DFT results

formula, symmetry, system, method, remark, result, expt.
Sn3S2Se, Immm, -2% biaxial strain in the (100) plane, DFT (PBEsol), -, ΔE vs. the undeformed cell 7.393 meV atom⁻¹; average in-plane stress (σxx + σyy)/2 (tensile > 0) -2.340 GPa, -
Ni6Ge2P, "P-62m, No. 189", at 4 GPa, DFT (PBE), -, density of states N(E) averaged over approximately EF ± 0.2 eV 0.219 states/eV per atom, -
ordered Ta0.5Nb0.5P, "Pc, No. 7", +3% biaxial strain in the (001) plane, DFT (PBEsol), -, lattice parameter along the a axis 4.828 Å; b-axis length 4.829 Å; lattice parameter c 6.004 Å; ρ_calc 8.701 g/cm³; mean nearest-neighbour distance 2.528 Å; distance from phosphorus to the closest atom in its first coordination shell 2.527 Å, -
zirconium orthosilicate, "Cmmm, No. 65", -, DFT (PBE), -, calculated Eg 1.46 eV, "ZrSiO4 (body-centred tetragonal, I41/amd): band gap 6.5 eV (approximate experimental value)"
RuCoIrPtSi8, Pmm2, +2.4% biaxial strain in the (001) plane, PET-OMat-S (machine-learned potential), -, ΔE vs. the undeformed cell 7.876 meV atom⁻¹; average in-plane stress (σxx + σyy)/2 (tensile > 0) 2.850 GPa, -
1T-platinum ditelluride, -, -, rev-vdW-DF2, -, volume per atom 26.3 Å³ per atom, volume 24.43 Å³/atom (diffraction)
Ta2LiKO6, "R32, No. 155", -, MACE-MPA-0 (machine-learned potential), -, E_f -2.78 eV atom⁻¹, -
Al2InB2N5, "R3m, No. 160", -, DFT (PBEsol), doubtful, mean electronic dielectric constant ε∞ 5.824; mean long-wavelength refractive index 2.413, -